Tl2BiCu3Se4 (P-1, #2) by r²SCAN+rVV10 -> energy above the convex hull of competing phases 42 meV/atom
ZrTi2Ge (Cmcm) by r²SCAN -> highest magnetic moment on any atom 0.62 μB, magnetic polarization J 0.00 T, magnitude of the spin polarisation of the Fermi-level density of states 0.0 %, magnetic energy difference ΔE = E_other − EFM (lowest-energy other order) -13 meV per magnetic atom
CuAl2-type iron distannide(110) surface by PET-MAD, on a structure that it relaxed and DFT didn't -> MLIP adsorption energy E_ads of C at the MLIP-relaxed geometry 1.68 eV, MLIP adsorption energy E_ads of O at the MLIP-relaxed geometry -0.35 eV, E_ads(C) − E_ads(O) (MLIP relaxation and energies) 2.03 eV
Cs2Li2GeO4 (P-1, #2) by r²SCAN -> D_calc 4.59 g cm⁻³, energy above the convex hull of competing phases -23 meV/atom, E_coh 4.17 eV/atom
2H-cadmium iodide (P-3m1, #164) by DD-r²SCANH with spin-orbit coupling -> offset of the lowest direct gap above the band gap computed with DD-r²SCANH 0.36 eV
Tb3Ni2Cd3 (Amm2, #38) by r²SCAN -> D_calc 8.88 g cm⁻³, energy above the convex hull of competing phases 33 meV/atom, electronic density of states at the Fermi level N(EF) 0.68 per eV per atom
Tl2CuAlS3 (Cm, #8) by r²SCAN+rVV10 -> D_calc 5.91 g cm⁻³, energy above the convex hull of competing phases 70 meV/atom, E_coh 3.80 eV/atom
Hf15NbNi16Sn16 (I-43m, #217) by r²SCAN -> magnetic moment per atom 0.00 μB/atom
perovskite cesium calcium hydride (Pm-3m, #221) by r²SCAN -> ΔHf -0.51 eV/atom
epsilon-Au3In by r²SCAN+rVV10 -> ΔHf -0.15 eV/atom
BaLaRh4 (F-43m, #216) by PBE -> atomic volume 19.7 Å³ per atom
CsSc4Ru2Te(010) surface (Cmcm, #63) by PBE -> surface energy per unit area 0.05 J m-2
K2CuSb (Cmcm, #63) by r²SCAN+rVV10 -> magnetic moment per atom 0.00 μB/atom
Pb2Cd(BO3)2 (P-3, #147) by r²SCAN, averaged at 300 K -> avg. mh* 2.91 m_e
UAu2Sn (I4/mmm) by r²SCAN -> ΔHf -0.44 eV/atom
lanthanum borate(10-14) surface (R-3c, #167) by r²SCAN+rVV10 -> surface energy per unit area 0.80 J m-2
PoOBr2 (P2_1/m, #11) by DD-r²SCANH with spin-orbit coupling -> theoretical band gap 3.16 eV
GdSAt (Pmmn, #59) by r²SCAN+rVV10 -> D_calc 6.07 g cm⁻³, energy above the convex hull of competing phases 24 meV/atom
YSb2O4Cl (P4/mmm, #123) by HSE06 -> theoretical band gap 1.72 eV
HgCd2F6 (P-3m1) by r²SCAN+rVV10 -> atomic volume 13.3 Å³ per atom
neodymium dioxymonocyanamide (P6_3/mmc, #194) by r²SCAN (remark: 4f levels left out) -> theoretical minimum direct band gap 4.13 eV
RaCuN (P4_2/mmc, #131) by r²SCAN+rVV10 -> magnetic moment per atom 0.00 μB/atom
NaYO2 (R-3m), F on O's site by HSE06 -> EA − E_VBM of the defect (HSE06) 6.01 eV
Ni9Zn2B8 (C2/m, #12) by r²SCAN -> atomic volume 8.6 Å³ per atom
Er4Cu(C2O4)2(HPO3)4(OH)·7H2O (P1) by HSE06 (remark: 4f levels left out) -> theoretical band gap 3.79 eV
CaSi2 (I41/amd) by r²SCAN -> atomic volume 20.5 Å³ per atom; vs experimental value: CaSi2 (P-3m1): volume 22.25 Å³/atom (diffraction)
Ta2N3 (P-4m2) by r²SCAN -> magnetic moment per atom 0.00 μB/atom
CdZnO2 (I-42d), (112) surface by r²SCAN+rVV10 -> surface energy per unit area 1.39 J m-2
Sn2WO5 (C2/m, #12) by HSE06 -> theoretical minimum direct band gap 3.54 eV
C15 ScIr2 by PBE -> magnetic moment per atom 0.00 μB/atom
sodium cerate (C2/m, #12) by r²SCAN -> atomic volume 14.2 Å³ per atom
Sr3YRhO6 (R-3c, #167) by r²SCAN -> ΔHf -2.82 eV/atom